orthorhombic ZrSi5Ge6 in Pmm2, No. 25 by DFT-PBE -> D(E) averaged from about 0.4 eV below to about 0.4 eV above EF 0.166 states/eV per atom
PtSi in P213 by DFT-r2SCAN -> V/N 15 Å3/atom [experiment: PtSi (Pnma): volume = 14.95 Å³/atom (diffraction)]
orthorhombic Al3As2Sb in Imm2, No. 44, under uniaxial strain of +2% in the [010] direction by DFT-PBEsol -> V/N 25 Å3/atom
TlLi2CuS2 in P-6m2 by DFT-PBE -> calculated energy band gap 0.0 eV